Calculated properties

PBEsol gives NaBO2 in R-3c a density of 2.51 g/cm³. Experimentally, it has a density of 2464 kg/m³ (298 K).
r2SCAN+U predicts that KTlMnCl6 in R3, rhombohedral has a calculated least direct gap of 1.05 eV.
PBE gives RbNbF6 in R3m, rhombohedral a density of 1.83 g/cm³, an energy above competing phases of 35 meV/atom and a cohesive energy of 4.99 eV/atom.
r2SCAN+rVV10 gives Ce4C2Cl5 in Immm, orthorhombic an energy of formation of -1.94 eV/atom.
derived from G₀W₀@HSE06 gives K3SeS2 in Immm (start: HSE06) a widening of HSE06's gap by G0W0 of 1.77 eV.
PBE predicts that Li3CuMn2S4 in P-42m has a density of 2.95 g/cm³, an energy above competing phases of 22 meV/atom and a cohesive energy of 3.71 eV/atom.
r2SCANh gives ordered BaZr0.5Ti0.5O3 in Fm-3m, cubic a calculated least direct gap of 3.67 eV, a density of 6.21 g/cm³ and an energy above competing phases of 0 meV/atom.
r2SCAN+rVV10 gives CsAgO in I4/mmm, tetragonal a density of 5.42 g/cm³, an energy above competing phases of -45 meV/atom and a cohesive energy of 3.15 eV/atom. As measured, CsAgO (KAgO type, I-4) has a density of 5.1 g/cm³ (directly measured density).
r2SCAN predicts that NaSrCo2F7 in Imma has a net moment of 0.00 μB/atom.
RPBE against the same mixture predicts that Ag3Mg8Al3S14 in P21, monoclinic (compare: mixture) has an energy in RPBE above the mixture of its competing phases of -15 meV per atom.
r2SCAN+U fit to orders, mean field gives orthorhombic LaFeO3 in Pnma, orthorhombic (transition: Néel) a mean-field Néel temperature by the fit to orders of 888 K.
r2SCAN+U predicts that LiMg2MnO4 in P4/mmm has a density of 4.06 g/cm³ and a states at Fermi level of 0.07 per eV per atom.
PBE gives Na3NpO4 in Fmmm, orthorhombic a density of 5.62 g/cm³, an energy above competing phases of -38 meV/atom, a cohesive energy of 4.88 eV/atom and a states at Fermi level of 0.17 per eV per atom.
r2SCAN+rVV10 gives GeAs2Te4 in R-3m, rhombohedral (remark: without LO-TO splitting) a top optical phonon of 197 cm-1.
rev-vdW-DF2 predicts that MgCl2·H2O in P21, monoclinic has a density of 2.07 g/cm³ and an energy above competing phases of 13 meV/atom.
r2SCAN+rVV10 predicts that FePS3 in P-1, triclinic has a calculated least direct gap of 0.80 eV.
r2SCAN+rVV10 gives RbAg3Te2 in C2/m, monoclinic a volume of 28.1 Å³/atom. Experiment gives RbAg3Te2 (C2/m) a volume of 28.47 Å³/atom (diffraction).
r2SCAN+rVV10 gives Sn2BrF3 in Cmcm, orthorhombic a volume of 20.6 Å³/atom.
r2SCAN gives HfSe2 in P42/mnm, tetragonal an energy of formation of -1.40 eV/atom.
PBE gives CaMnCuGe2 in I-4m2, tetragonal a largest atomic moment of 3.12 μB, a magnetisation of 0.00 T, a size of the spin polarisation at Fermi level of 0.0 % and a lead of parallel spins over the best other order of -7 meV per magnetic atom.
PBE-1/2 on Cu 3d and S 3p gives chalcopyrite CuBS2 (shells: Cu 3d S 3p) a band gap in PBE-1/2 on Cu 3d and S 3p of 3.09 eV. When it is measured, the band gap is 3.61 eV (powder, UV-Vis diffuse reflectance).
r2SCAN+rVV10 predicts that ferroelectric Sn2P2S6 has a density of 3.50 g/cm³, an energy above competing phases of -26 meV/atom and a cohesive energy of 3.68 eV/atom. In the lab, it shows a density of 3.54 g/cm³ (298 K).
r2SCAN gives CuMnVO4 in Cmcm, orthorhombic a density of 4.86 g/cm³, an energy above competing phases of 33 meV/atom and a cohesive energy of 5.29 eV/atom.
PBE gives CaReMnB6 in Imm2, orthorhombic (no spin) an energy of formation of -0.38 eV/atom.
PBE gives LuZr2Te2 in I4mm, tetragonal a volume of 28.4 Å³/atom.
PBE gives Na2PtH6 in Fm-3m, cubic a net moment of 0.00 μB/atom.
r2SCAN+rVV10 predicts that CsAgHgTe2 in Pnma (no spin) has a density of 6.88 g/cm³ and a cohesive energy of 2.51 eV/atom.
r2SCAN+U predicts that Li3CrO4 in I-42m, tetragonal has a volume of 10.4 Å³/atom.
PBE gives Fe2C in P42/mnm a largest atomic moment of 1.53 μB, a magnetisation of 1.26 T, a size of the spin polarisation at Fermi level of 58 % and a lead of parallel spins over the best other order of 60 meV per magnetic atom. Experiment gives Fe2C (ε) a saturation moment per atom of 1.15 μB.
r2SCAN+rVV10 predicts that LiEuCl3 in R3c has a net moment of 1.40 μB/atom.
r2SCAN gives Y6Se9S2 in Pm a volume of 23.3 Å³/atom.
r2SCAN+U gives Cs4FeCr2F12 in C2/m (remark: the magnetic order is undecided) a net moment of 0.53 μB/atom.